Calculated properties

We ran HSE06 on Cs2TlInAs2 (#72) and found that its calculated Eg^dir is 1.06 eV and its calculated band gap including spin-orbit coupling is 0.47 eV.
When Tl2HgS2 (#58) is calculated with HSE06, the calculated Eg^dir is 1.94 eV.
When Hf3Co2Cu2Bi4 (#115) is calculated with HSE06, the calculated Eg^dir is 0.15 eV.
We ran HSE06 on Ho6IrO12 (#148) (remark: 4f levels left out) and found that its calculated Eg^dir is 2.17 eV.
We ran HSE06 on RbMn4O8 (#10) and found that its calculated Eg^dir is 2.21 eV.
When Ca2Ta2O7 (Imma) is calculated with HSE06, the calculated Eg^dir is 5.11 eV, the density is 6.45 g/cm3 and the decomposition energy ΔEd (compound minus competing phases) is 16 meV atom⁻¹.
When magnesite (magnesium carbonate) (#167) is calculated with r²SCAN, the calculated Eg^dir is 6.42 eV.
When CaThV2O8 (I-4) is calculated with r2SCAN+U, the calculated Eg^dir is 3.39 eV.
We ran r2SCAN+rVV10 on LiMoOCl2F3 (P-1) and found that its calculated Eg^dir is 2.01 eV.
When KNaCu6S4 (#164) is calculated with HSE06, the calculated Eg^dir is 1.99 eV.
When InGa2N3 (#44) is calculated with HSE06, the calculated Eg^dir is 1.86 eV and the calculated band gap including spin-orbit coupling is 1.86 eV.
When Cu2MnSnO4 (P2/m) is calculated with HSE06, the calculated Eg^dir is 1.66 eV.
When Pd2P3S (#15) is calculated with HSE06, the calculated Eg^dir is 1.51 eV.
When Ba4Mo6O19 (I23) is calculated with HSE06, the calculated Eg^dir is 1.58 eV.
We ran HSE06 on TlPb2BiAsF5 (#156) and found that its calculated Eg^dir is 1.29 eV.
When Mg5ZnSn6Sb12 (#82) is calculated with HSE06, the calculated Eg^dir is 0.60 eV.
When KNbSe2 (Cm) is calculated with HSE06, the calculated Eg^dir is 1.45 eV.
When Mg2Mn(CN2)3 (#193) is calculated with HSE06, the calculated Eg^dir is 4.38 eV.
We ran HSE06 on Ruddlesden-Popper strontium orthotitanate and found that its calculated Eg^dir is 3.71 eV and its calculated band gap including spin-orbit coupling is 3.52 eV. When it is measured, the band gap is 3.5 eV (powder, UV-Vis against BaSO4).
When Ge5S6 (#12) is calculated with HSE06, the calculated Eg^dir is 1.47 eV and the calculated band gap including spin-orbit coupling is 1.38 eV.
We ran HSE06 on mercury indium selenide (#227) and found that its calculated Eg^dir is 0.64 eV. In the lab, HgIn2Se4 (I-4) shows a band gap of 1.58 eV (experimental column of Table 2).
We ran HSE06 on CuFe2O4H (#166) and found that its calculated Eg^dir is 2.08 eV.
We ran HSE06 on Li2SrSiTe4 (#121) and found that its calculated Eg^dir is 1.26 eV.
When BaNi4O8 (#166) is calculated with r2SCAN+U, the calculated Eg^dir is 0.48 eV.
We ran HSE06 on KBaPbTaO6 (F-43m) and found that its calculated Eg^dir is 3.27 eV, its density is 7.77 g/cm3 and its decomposition energy ΔEd (compound minus competing phases) is 12 meV atom⁻¹.
When KLiSn2Te3 (P63/mmc) is calculated with r2SCANh, the calculated Eg^dir is 1.66 eV, the calculated band gap including spin-orbit coupling is 1.30 eV, the density is 4.82 g/cm3 and the decomposition energy ΔEd (compound minus competing phases) is 51 meV atom⁻¹.
We ran HSE06 on Y2Bi2O7 (#4) and found that its calculated Eg^dir is 2.39 eV.
When SnGeTe2 (R3m) is calculated with HSE06, the calculated Eg^dir is 0.77 eV.
We ran HSE06 on Tl2MgS4 (#227) and found that its calculated Eg^dir is 1.41 eV.
When ZnGa2SnN4 (#121) is calculated with HSE06, the calculated Eg^dir is 1.94 eV and the density is 6.37 g/cm3.
We ran HSEsol on Ba2AgBi (Fm-3m) and found that its calculated Eg^dir is 0.73 eV, its density is 6.83 g/cm3 and its decomposition energy ΔEd (compound minus competing phases) is 41 meV atom⁻¹.
When KTaO3 (Pm-3m) is calculated with r²SCAN, the calculated Eg^dir is 3.26 eV. Experimentally, KTaO3 (Pm-3m) has a smallest direct gap of 4.15 eV (295 K, spectroscopic ellipsometry).